First-principles data

Task: estimate the GGA-PBEsol result for gamma-nickel.
Answer: volume 10.4 Å3/atom
As measured, it has a volume of 10.94 Å³/atom (293 K, diffraction).

Task: estimate the MACE-MPA-0+D3(BJ) (machine-learned potential) result for tetragonal Na2H4AlO4Cl (P4/nmm).
Answer: volume 11.8 Å3/atom

Q: What does PET-OMat-S (machine-learned potential) give for monoclinic Mo3Se2S2 (C2/m)?
A: The volume is 17.7 Å3/atom.

Task: estimate the PET-OMat-S (machine-learned potential) result for orthorhombic Ru2PdNi3GeSi2 (Ama2) (at 3 gigapascals).
Answer: volume 12.5 Å3/atom

Q: What does SG4 give for semseyite (Pb9Sb8S21)?
A: The volume is 24.4 Å3/atom.
In experiments on it, the volume is 25.10 Å³/atom (diffraction).

Q: What does r²SCAN give for orthorhombic RuIr3O8 (Immm) (-2% isotropic strain within the (100) plane)?
A: The volume is 10.4 Å3/atom.

Q: What does GGA-PBEsol give for hexagonal ordered Si0.5Sn0.5 (P63mc)?
A: The volume is 26.9 Å3/atom.

Q: What does GGA-PBEsol give for monoclinic Mo2As2P (Cm)?
A: The volume is 16.6 Å3/atom.

Task: estimate the SevenNet-0+D3(BJ) (machine-learned potential) result for C4H20Cl6Ir2O6 (P-1) (+0.8% biaxial strain in the (001) plane).
Answer: volume 11.1 Å3/atom

Task: estimate the r²SCAN result for rhombohedral Ba4IrS6 (R-3c).
Answer: volume 27.2 Å3/atom

Q: What does GGA-PBEsol give for monoclinic C13H11Br2N2Sb (Cm) (+2% isotropic strain within the (001) plane)?
A: The volume is 13.5 Å3/atom.
In experiments on unstrained C13H11Br2N2Sb (Cm), the volume is 12.23 Å³/atom (120 K, diffraction).

Task: estimate the GGA-PBEsol result for iodide of Millon's base (Hg2NI).
Answer: volume 27.8 Å3/atom

Task: estimate the r²SCAN result for trigonal ordered BaI1.5Br0.5 (P-3m1).
Answer: volume 40.3 Å3/atom

Task: estimate the HSE06 result for monoclinic Ag4Cd2SiGeS8 (Pm).
Answer: volume 22.9 Å3/atom

Q: What does r²SCAN give for orthorhombic TaNiGe (Imm2)?
A: The volume is 14.1 Å3/atom.

Q: What does MACE-MPA-0 (machine-learned potential) give for trigonal CoAuCuSn3 (P-3m1)?
A: The volume is 19.8 Å3/atom.

Q: What does HSE06 give for monoclinic Pb3S2Te (C2/c)?
A: The volume is 29.3 Å3/atom.

Task: estimate the GGA-PBEsol result for In5PAs4 (Imm2) (+0.75% biaxial strain in the (100) plane).
Answer: volume 27.7 Å3/atom

Task: estimate the GGA-PBEsol result for Cu5Rh7 (P3m1).
Answer: volume 12.8 Å3/atom

Task: estimate the MS-B86bl result for D03-ordered triiron aluminide (ε_[110] = -0.75%, uniaxial) (remark: doubtful: the cells may differ in a second way, such as a distortion that only some of them made, so their differences needn't come from the stated change).
Answer: volume 12.1 Å3/atom

Q: What does GGA-PBEsol give for Sb2Te3 (R-3c)?
A: The volume is 34.9 Å3/atom.
As measured, Sb2Te3 (R-3m) has a volume of 31.24 Å³/atom (diffraction).

Task: estimate the PBEsol+U result for rhombohedral ZnAlSbSe (R3m).
Answer: volume 25.8 Å3/atom

Task: estimate the SevenNet-l3i5 (machine-learned potential) result for monoclinic lithium tin trichloride (LiSnCl3) (Pm).
Answer: volume 30.8 Å3/atom

Q: What does mBEEF give for cubic strontium titanate (Pm-3m) (-2.4% isotropic strain within the (111) plane)?
A: The volume is 11.6 Å3/atom.
As measured, unstrained SrTiO3 (Pm-3m) has a volume of 11.91 Å³/atom (diffraction).